DFT results

| formula | space group | case | functional | remark | result | measured |
|---|---|---|---|---|---|---|
| Ag2FeSnSe4 | Pmn21 | Sb substituting for Sn, 1 in 4 | HSE06 | - | computed widest gap near the Fermi level 0.315 eV; computed gap between filled and empty levels 0.288 eV; net spin moment of the cell 1 μB; largest spin moment on one atom 3.595 μB | - |
| ScTaCo₂Bi₂(010) slab | #31 | 8.6 Å thick film | r2SCAN+rVV10 | - | electron affinity 4.14 eV | - |
| La₃HfSb₅ | #193 | neutral Sb-on-Hf antisite defect, pure-element reservoirs, 36-atom supercell | PBEsol | - | formation energy 2.65 eV | - |
| Co₃Si | #194 | Al-for-Si substitution, 1/6 substitution | r2SCAN-L | - | density of states within about 0.4 eV of the Fermi level 1.191 states/eV per atom; spin polarisation near the Fermi level -62.67 %; net spin moment of the cell 20.67 μB; largest spin moment on one atom 1.222 μB | - |
| Ti₃Rh | #63 | - | r2SCAN | - | lattice constant a 6.383 Å; lattice constant b 8.894 Å; lattice constant c 4.399 Å; density 6.556 g/cm³; mean distance to the nearest neighbour 2.633 Å; shortest distance between two atoms 2.615 Å | - |
| Ba₂Pt₄NiGe₃ | #115 | neutral Ni-on-Ge antisite defect (4-fold site), pure-element reservoirs, 30-atom supercell | r2SCAN | - | formation energy 1.50 eV | - |
| MgRuRhSi | F-43m | (110) surface, 8.4 Å film | LDA | - | work function 4.58 eV | - |
| MgZnO2 | P3m1 | Al substituting for Zn (site 1 of 3), 11.1% Al | r2SCAN | - | lattice constant a 3.260 Å; lattice constant c 15.43 Å; mean distance from the doped site to its 4 nearest neighbours 1.793 Å; change in volume per atom 0.041 % | - |
| orthorhombic-I ZrO₂(010) slab | #61 | 10.0 Å thick film | r2SCAN+rVV10 | doubtful: it includes the strain energy of another functional's geometry | surface energy 2.13 J/m² | ZrO2 (monoclinic, P21/c): mean surface energy 2.9 J/m² (surface enthalpy, hydrated surface, averaged over facets, calorimetry on nanoparticles) |
| La2PdAu3Ge4 | P4mm | Ag substituting for Au (5-fold site), 1 in 12 | HSE06 | - | density of states within about 0.4 eV of the Fermi level 0.320 states/eV per atom | - |
| BaMg₆Al₂ | #123 | Au-for-Mg substitution (14-fold site), x_Au = 8.33% | LDA | - | density of states within about 0.4 eV of the Fermi level 0.456 states/eV per atom | - |
| stannite Cu₂CdSnSe₄ | #121 | Pb-for-Cu substitution, 1/8 substitution | HSE06 | - | computed widest gap near the Fermi level 0.323 eV; computed gap between filled and empty levels 0.000 eV | undoped Cu2CdSnSe4 (stannite, I-42m): band gap 0.9 eV (298 K) |
| eulytine (Bi₄Si₃O₁₂) | - | Se-for-Si substitution, 1/6 substitution | PBE0 | - | computed widest gap near the Fermi level 4.701 eV; computed gap between filled and empty levels 4.701 eV | undoped Bi4Si3O12 (I-43d): optical gap 4.35 eV (single crystal, transmission cut-off wavelength) |
| SnGeSi₂O₈ | #1 | - | SevenNet-0 (machine-learned potential) | - | formation energy -2.17 eV per atom | - |
| CaIn₂PbBr₆ | #146 | neutral In monovacancy (site 1 of 2), 30-atom host supercell | LDA | - | net spin moment of the cell 0.997 μB; largest spin moment on one atom 0.365 μB | - |
| Ba₂La₄As₃N₂(101) slab | #139 | 4.8 Å thick film | PBEsol | - | surface energy 0.61 J/m² | - |